Computed values

PbBi12O20 (lead bismuth oxide) (I23, #197) / DD-r2SCANH with spin-orbit coupling / calculated band gap 3.40 eV
Na2ZnGeSe4 (Pc) / r2SCAN+rVV10 / calculated band gap 2.15 eV
rhombohedral NdOF (R-3m) / r2SCAN+rVV10 (remark: 4f levels left out) / calculated band gap 4.90 eV
K2HgTiO4 (potassium mercury titanium oxide) (Amm2, #38) / r2SCAN+rVV10 / calculated band gap 1.39 eV
γ-cuprous iodide (F-43m, #216) / HSE06 hybrid DFT / calculated band gap 2.60 eV; vs measured: band gap = 3.12 eV (γ, cubic, direct, at low temperature)
Rb2CuHCl6 (I4/mmm, #139) / HSE06 hybrid DFT / calculated band gap 1.81 eV
KNbB2O6 (Cm, #8) / HSE06 hybrid DFT / calculated band gap 5.06 eV
La2(CN2)F4 (R-3m, #166) / HSE06 hybrid DFT / calculated band gap 4.93 eV
KCrHfS4 (potassium chromium hafnium sulfide) (P2/m, #10) / HSE06 hybrid DFT / calculated band gap 2.20 eV
Cs2LiAuO2 (Fmmm) / HSE06 hybrid DFT / calculated band gap 2.93 eV
BeGeN2 (Pna2_1, #33) / HSE06 hybrid DFT / calculated band gap 5.06 eV; vs measured: BeGeN2 (Pmc21): band gap = 4.9 eV (powder, diffuse reflectance)
La4Ac2O6Te3 (I4/mmm, #139) / r2SCAN meta-GGA / calculated band gap 2.51 eV
MgZn2P2 (magnesium zinc phosphide) (P-3m1, #164) / HSE06 hybrid DFT / calculated band gap 1.24 eV
Sc3SnB (Pm-3m) / r2SCAN+rVV10 / calculated band gap 0.00 eV
intermetallic LiPtCu6 (P4/mmm, #123) / r2SCAN meta-GGA / calculated band gap 0.00 eV
Cs3VO4 (I-43m) / HSE06 hybrid DFT / calculated band gap 5.57 eV